DFT results

compound, symmetry, case, method, remark, result, experiment
SnWO5, I4mm, at p = 10 GPa, GGA-PBEsol, -, change in volume -8.748 %, -
Co3PbC, Pm-3m, -, r²SCAN, doubtful, bulk modulus 174 GPa, -
NaBiS2, I41/amd, -1% biaxial strain in the (001) plane, GGA-PBEsol, -, volume 23 Å³/atom, -
Mg2ScSbO2, I4/mmm, at p = 4 GPa, GGA-PBE, -, density of states within about 0.2 eV of the Fermi level 0.025 states/eV per atom, -
cubic ZnS, -, -, GW (G0W0@LDA), -, theoretical smallest direct gap 3.386 eV, "band gap 3.67 eV (zinc-blende, 298 K, direct, optical absorption)"
Sn4S3Se, -, "sheet, +1.5% biaxial strain in its plane", GGA-PBEsol, doubtful, ionization energy 4.4 eV, -
InGaAl3N5, R3m, (0001) plane strained biaxially by +1%, GGA-PBE, -, strain normal to the (0001) plane -0.404 %, -
SnSiO4, P2, "uniaxial strain ∥ [010]: -4.5%, transverse dimensions constant", LAK, -, mean electron mass 0.45 m_e, -
Ga2SiO5, Pnma, -, MACE-MPA-0 (machine-learned potential), -, bulk modulus 125 GPa, -
TaMoN, P3m1, fixed HfMoN cell, GGA-PBEsol, -, mean distance to the nearest neighbour 2.150 Å; mean distance from the Ta site to its 3 nearest neighbours 2.164 Å, -
Co3Pd, P-6m2, fixed Co3Cu cell, RPBE, -, density of states within about 0.2 eV of the Fermi level 0.927 states/eV per atom; mean Fermi velocity 3.203 10⁵ m/s; spin polarisation near the Fermi level -64.61 %; largest spin moment on one atom 1.761 μB, -
AgCuNiBi, F-43m, -, LDA, -, energy of formation 0.3 eV/atom, -
InAlP2, P-4m2, [001] axis strained uniaxially by -0.5%, revPBE+D3(BJ), -, theoretical smallest direct gap 1.865 eV, "In0.5Al0.5P (zincblende random alloy, F-43m): smallest direct gap 2.6 eV (film, low-temperature optical absorption)"
LiH, Fm-3m, -, MACE-MPA-0 (machine-learned potential), without LO-TO splitting, top optical phonon 666 cm-1, highest zone-centre phonon 592 cm⁻¹ (zone-centre TO phonon)
SnBiInTe4, -, sheet, HSE06@PBE, -, theoretical smallest direct gap 0.981 eV, -
GeSi7, Amm2, [001] axis strained uniaxially by -0.5%, GGA-PBEsol, -, "energy relative to the unstrained cell 0.188 meV/atom; uniaxial stress, positive in tension -0.580 GPa", -